We ran r²SCAN on Ag3In (Pmmn) and found that its V/N is 18.3 Å3/atom. Measurements on Ag3In (Pm-3m) find a volume of 17.79 Å³/atom (diffraction).

When Ti3VO6 (R3) is calculated with HSE06 (remark: doubtful), the theoretical E_g is 1.10 eV.

We ran r²SCAN on intermetallic YScRuAg (P4mm, No. 99) and found that its formation energy is -0.47 eV per atom.

When the neutral point defect Pt_Mg in magnesium yttrium platinum silicide (Mg3Y3PtSi2) (P-62m, No. 189) (27-atom cell, from the pure elements) is calculated with OFR2 (remark: doubtful: it includes the strain energy of another functional's geometry), the defect formation energy is -0.66 eV.